## PbAu4Th [F-43m, No. 216]
r2SCAN results
cell volume per atom: 21.7 Å³ per atom

## gamma-CrO2H [Cmc21, No. 36]
r2SCAN+U+rVV10 results
cell volume per atom: 8.8 Å³ per atom
experimental value: CrO2H (Pmn21): volume = 7.82 Å³/atom (diffraction)